Calculated properties

formula	symmetry	case	functional	remark	net magnetic moment [μB/atom]	observed
B2 FeCo	-	-	LDA	-	2.1	saturation moment per atom 2.42 μB (ordered alloy)
tetragonal CaMnO2	#141	-	PBE	-	0.0	-
SrMn2As2	P-3m1	-	LAK	-	0.0	-
AgCrTe2	R3m	-	LAK	-	0.7	-
cubic Fe5Co3	#229	-	WC	-	2.3	-
SnReS4	P2/m	on the lattice of SnReSe4	LDA	-	0.1	-
tetragonal Sr2NiTeO6	#87	-	HSE06	not the ground state	0.2	-
orthorhombic RuPtPdNi	#47	fixed FePtPdNi cell	PBE	-	0.0	-
tetragonal MnFePt6	#123	-	MS2	-	1.1	-
orthorhombic PdNi3	#65	(100) plane strained biaxially by -1.2%	PBEsol	-	0.6	unstrained Ni0.75Pd0.25 (alloy, Fm-3m): saturation moment per atom 0.59 μB
rhombohedral Mn4SnP10	#160	-	PBE	-	0.9	-
orthorhombic Fe3CoB2	#42	(010) plane strained biaxially by -1.6%	LDA	-	0.8	-
NaLiMn2Te4	Pm	-	HSE06	-	1.0	-
tetragonal GdNaInHg	#129	-	PW91	-	1.8	-
tetragonal Sn2VO4	#135	-	PBE+U	-	0.1	-
Cr3Te4	C2/m	-3% biaxial strain in the (010) plane, other dimensions held	PBE	-	1.4	unstrained Cr3Te4 (C2/m): saturation moment per atom 0.857 μB (approximate, printed per Cr atom)